{"formula": "Fe2CrCSn", "sg": "P4/mmm, tetragonal", "xc": "DFT (PBEsol)", "magnetic moment [μB/atom]": 0.57}
{"formula": "TlF", "sg": "Cmcm, orthorhombic", "measured": "TlF (Pbcm): formation enthalpy -1.682 eV/atom (298 K)", "xc": "r2SCAN+rVV10", "formation energy [eV/atom]": -1.89}
{"formula": "Zr2NiSi3", "sg": "P6_3/mmc, hexagonal", "xc": "DFT-LDA", "density of states within about 0.4 eV of the Fermi level [states/eV per atom]": 0.416}
{"formula": "Ba4Fe", "sg": "Pm-3m", "xc": "r2SCAN meta-GGA", "magnetic moment [μB/atom]": 0.45}
{"formula": "Mo3Nb7", "sg": "C2/m, monoclinic", "xc": "SevenNet-l3i5 (machine-learned potential)", "volume [Å³/atom]": 17.6}
{"formula": "MnFe3Si4", "sg": "R3, rhombohedral", "case": "+0.8% biaxial strain in the (0001) plane", "xc": "r2SCAN meta-GGA", "magnetic moment [μB/atom]": 0.64}
{"formula": "Ga4Al2AsSb5", "sg": "C2, monoclinic", "case": "-1% biaxial strain in the (001) plane", "xc": "M06-2X", "theoretical band gap [eV]": 3.34}
{"formula": "Ta5W2", "sg": "C2/m, monoclinic", "case": "-0.5% biaxial strain in the (001) plane", "xc": "HSE06 hybrid DFT", "density of states within about 0.2 eV of the Fermi level [states/eV per atom]": 0.703, "energy relative to the unstrained cell [meV/atom]": 1.055, "mean in-plane stress, positive in tension [GPa]": -1.992}
{"formula": "CuGeF4", "sg": "C2/c, monoclinic", "case": "at 6 GPa", "xc": "DFT (PBEsol)", "magnetic moment [μB/atom]": 0.16}
{"formula": "CaCoPtSi2", "sg": "I-4m2, tetragonal", "xc": "DFT-LDA", "density of states within about 0.2 eV of the Fermi level [states/eV per atom]": 0.609, "spin polarisation near the Fermi level [%]": 2.24, "largest spin moment on one atom [μB]": 0.383}
{"formula": "Ta3W2Mo", "sg": "Cmmm, orthorhombic", "xc": "r2SCAN meta-GGA", "density of states within about 0.4 eV of the Fermi level [states/eV per atom]": 0.752}
{"formula": "VCu3", "sg": "Pm-3m, cubic", "case": "on the lattice of VIr3", "xc": "LDA (VWN)", "density of states within about 0.2 eV of the Fermi level [states/eV per atom]": 0.714, "mean Fermi velocity [10⁵ m/s]": 3.480, "spin polarisation near the Fermi level [%]": -4.37, "largest spin moment on one atom [μB]": 2.043}
{"formula": "TaMo3S8", "sg": "Imm2", "case": "at 3 GPa", "xc": "SCAN+rVV10", "volume [Å³/atom]": 17.3}
{"formula": "K4ThSe4", "sg": "C2/m, monoclinic", "xc": "HSE06 hybrid DFT", "volume [Å³/atom]": 37.4}
{"formula": "Ca6In2O", "sg": "Fm-3m, cubic", "case": "+2% biaxial strain in the (110) plane, other dimensions held", "xc": "HSE06 hybrid DFT", "density of states within about 0.2 eV of the Fermi level [states/eV per atom]": 0.884, "energy relative to the unstrained cell [meV/atom]": 5.800, "mean in-plane stress, positive in tension [GPa]": 1.599}
{"formula": "C12H14Cl4N4O2Pt", "sg": "P-1", "case": "at 6 GPa", "xc": "HSE06+D3(BJ)", "electron effective mass [m_e]": 2.34}
{"formula": "CuBr2", "sg": "I-42d, tetragonal", "xc": "SCAN", "density of states within about 0.2 eV of the Fermi level [states/eV per atom]": 1.409}
{"formula": "Hf2MnIn", "sg": "P4/mmm", "xc": "DFT (PBEsol)", "density of states within about 0.2 eV of the Fermi level [states/eV per atom]": 0.463, "mean Fermi velocity [10⁵ m/s]": 3.248, "shear modulus (Hill average) [GPa]": 49.30, "Young's modulus (Hill average) [GPa]": 130.5, "elastic constant C11 [GPa]": 240.1, "elastic constant C12 [GPa]": 75.19}
{"formula": "SeO2", "sg": "Pmc2_1, orthorhombic", "case": "+2% biaxial strain in the (010) plane", "measured": "unstrained SeO2 (P42/mbc): volume 14.75 Å³/atom (286 K, diffraction)", "xc": "HSE06+D3", "volume [Å³/atom]": 15.3}
{"formula": "CH7N7O4", "sg": "Pc, monoclinic", "case": "+3.6% biaxial strain in the (001) plane", "xc": "r2SCAN+D3(BJ)", "remark": "doubtful", "electron effective mass [m_e]": 9.32}
{"formula": "NaLi2CrO4", "sg": "I-42m, tetragonal", "xc": "HSE06 hybrid DFT", "largest spin moment on one atom [μB]": 0.983}
{"formula": "Mo3VS8", "sg": "P-6m2, hexagonal", "case": "-1.5% biaxial strain in the (0001) plane", "xc": "DFT (PBEsol)", "magnetic moment [μB/atom]": 0.04}
{"formula": "Pb2CdSnTe4", "sg": "R3m", "case": "at 2 GPa", "xc": "HSE06 hybrid DFT", "theoretical smallest direct gap [eV]": 0.874}
{"formula": "Na2ZnSiSe4", "sg": "I-4", "case": "at 6 GPa", "xc": "MS2", "theoretical smallest direct gap [eV]": 2.885}